Q: What does DFT-HSE06 give for the (100) surface of Tl2ZnSiTe4 [I-42m] (4.2 Å film)?
A: The ionization potential is 5.62 eV.

Task: estimate the DFT (LDA) result for the (11-20) surface of Cs5CuSb2 [R-3m] (12.7 Å film).
Answer: ionization potential 1.55 eV

Task: estimate the DFT-r2SCAN result for a freestanding sheet of ZrSeTe [P21/m] (1-layer slab).
Answer: ionization potential 5.13 eV

Task: estimate the MS1 result for the (110) surface of NaGaO2 [I-42d] (5.5 Å film).
Answer: ionization potential 5.57 eV

Task: estimate the DFT-HSE06 result for a Ga2InAs2Sb(010) slab [Cm] (6.3 Å thick film).
Answer: ionization potential 5.25 eV

Q: What does MGGAC give for a freestanding sheet of AsSeCl [P21/m] (1-layer slab)?
A: The ionization potential is 6.52 eV.

Task: estimate the HSE12s result for a freestanding sheet of W2Se3Te [Pm] (1-layer slab) (remark: doubtful: this k-mesh is coarse for a metal).
Answer: ionization potential 5.50 eV

Task: estimate the rVV10 result for a freestanding sheet of antimony selenide [P21/c] (number of layers: 2).
Answer: ionization potential 5.26 eV
In experiments on Sb2Se3 (orthorhombic, Pbnm setting, Pnma), the ionisation energy is 5.13 eV ((100) face, XPS valence band edge and secondary electron cut-off).

Task: estimate the DFT-r2SCAN result for a Ru2CaO6(11-20) slab [P-31m] (10.4 Å thick film).
Answer: ionization potential 5.35 eV

Q: What does HISS give for a GaLa2N3(001) slab [C2/c] (5.9 Å thick film)?
A: The ionization potential is 4.54 eV.

Task: estimate the optB86b-vdW result for a WTi2CaO8(100) slab [C2/m] (7.0 Å thick film).
Answer: ionization potential 7.38 eV

Q: What does DFT-r2SCAN give for the (10-11) surface of hexagonal diamond Si [P63/mmc] (7.3 Å film, hydrogen-capped)?
A: The ionization potential is 4.91 eV.

Task: estimate the revTPSS result for an Ag2SiSe3(100) slab [Cmc21] (6.0 Å thick film).
Answer: ionization potential 5.42 eV

Q: What does DFT (LDA) give for the (010) surface of Cd2HgS2Te [Imm2] (12.9 Å film)?
A: The ionization potential is 5.33 eV.

Task: estimate the DFT-PBEsol result for the (100) surface of SiSn [Pmna] (8.3 Å film, hydrogen-capped).
Answer: ionization potential 4.53 eV

Task: estimate the DFT-HSE06 result for an AgBS2(100) slab [P21] (13.0 Å thick film).
Answer: ionization potential 6.40 eV